Calculated properties

RPBE gives iron digermanide (FeGe2) (Fmmm) (at 20 GPa) a calculated band gap Eg of 0.00 eV. In experiments on FeGe2 (I4/mcm) at ambient pressure, the band gap is 0 eV (metallic, no gap).

DFT-PBEsol gives ZrRuBi (P-62m) (at 8 GPa) a calculated band gap Eg of 0.00 eV.

HSE06@PBE predicts that Cd5Mg3Te8 (Amm2) (Amm2 order with 38% unlike pairs) has a calculated smallest valence-to-conduction band gap at the same k-point of 1.833 eV.

rev-vdW-DF2 gives Bi2SiWO8 (Pm) a mean Bi-site bond distance (CN = 4) of 2.296 Å.

MACE-MPA-0 (machine-learned potential) predicts that NbSi6C7 (R3m) has a Hill shear modulus of 128.7 GPa, a Young's modulus (Voigt–Reuss–Hill average) of 319.0 GPa, a single-crystal elastic constant C11 of 390.1 GPa, a single-crystal elastic constant C12 of 126.4 GPa, a single-crystal elastic constant C13 of 90.86 GPa and a single-crystal elastic constant C33 of 436.8 GPa.

DFT-PBEsol predicts that PtK2H4 (I4/mmm) (-0.8% uniaxial strain along [100]) has a total (electronic + ionic) dielectric constant of 5.9.

MACE-MPA-0 (machine-learned potential) gives CuPbO2 (P4/mmm) a Hill shear modulus of 37.17 GPa, a Young's modulus (Voigt–Reuss–Hill average) of 99.58 GPa, a single-crystal elastic constant C11 of 189.9 GPa, a single-crystal elastic constant C12 of 103.8 GPa, a single-crystal elastic constant C13 of 62.86 GPa and a single-crystal elastic constant C33 of 127.7 GPa.

DFT-r2SCAN gives a nanosheet of In2TeSe (+2% uniaxial strain in its plane, at right angles to a shortest lattice vector) (remark: doubtful) an ionization energy of 5.66 eV.